Calculated properties

Compound; Symmetry; Case; Theory; Computed smallest direct gap [eV]; measured
ordered In₀.₂₅Al₀.₂₅Ga₀.₅P; Cm, No. 8; -; HSE06@PBE; 1.973; -
MoSSe; P6₃mc, No. 186; 2D slab, 3-layer-thick film; HSE06@PBE; 1.054; -
2H-WSSe; P6₃mc, No. 186; 2D slab, layer count 1; r2SCAN+rVV10; 1.843; WSSe (alloy, P63/mmc): optical gap 1.77 eV (1 layer, micro-photoluminescence peak)
tetragonal bismuth oxide iodide; P4/nmm, No. 129; 2D slab, 3-layer-thick film; PBE+D3; 1.954; bulk BiOI (P4/nmm): smallest direct gap 1.94 eV (298 K, optical absorption)
InGaSeTe; R3m; sheet, 3 layers; DFT-HSE06; 0.767; -
ordered Cd₀.₇₅Zn₀.₂₅O; C2/m, No. 12; -; r2SCAN0+D4; 2.088; Cd0.75Zn0.25O (alloy, Fm-3m): optical gap 2.8 eV
As₂Se₃ (arsenic selenide); C2/m, No. 12; 2D slab, layer count 1; HSE06@PBE; 1.400; bulk As2Se3 (phase not stated): smallest direct gap 2.2 eV (single crystal, optical absorption and photoconduction)
B₆N₃AsP₂ (10-10); P31m, No. 157; 13.0 Å slab; DFT (LDA); 0.286; -
ordered InTe₀.₅Se₀.₂₅S₀.₂₅; Pm, No. 6; 2D slab, 2-layer-thick film; HSE06@PBE; 1.549; -
ordered W₀.₅Mo₀.₅Se₁.₅Te₀.₅; Pmn2₁, No. 31; 2D slab, 2-layer-thick film; r2SCAN+rVV10; 1.039; -
ordered In₀.₂₅Ga₀.₂₅Al₀.₅P (010); Cm, No. 8; 9.8 Å slab; HSE06@PBE; 2.023; -
ordered MoSe₁.₂₅S₀.₇₅; Cm, No. 8; -; HSE06@PBE; 1.865; -
ordered PbSe₀.₅Te₀.₅ (110); P4mm, No. 99; 12.7 Å slab; HSE06@PBE; 1.223; bulk PbSe0.5Te0.5 (alloy, Fm-3m): band gap 0.3 eV (300 K, optical gap)
In₃Ga₃S₂Se₄; Cm, No. 8; 2D slab, 2-layer-thick film; rev-vdW-DF2; 1.189; -
WMoS3Se; Cm; sheet, 1 layer; PBE+D3(BJ); 1.781; -
Sn2SeTe; R-3m; (11-20) surface, 8.6 Å film; DFT-HSE06; 1.006; -